Formula, Symmetry, experiment, Theory, Remark, E_form [eV atom⁻¹]
hexagonal AsS, "P63mc, #186", "As4S4 (P21/c): formation enthalpy -138.1 kJ/mol (298.15 K, derived from fluorine bomb calorimetry)", DFT-r2SCAN, doubtful: it includes the strain energy of another functional's geometry, 0.4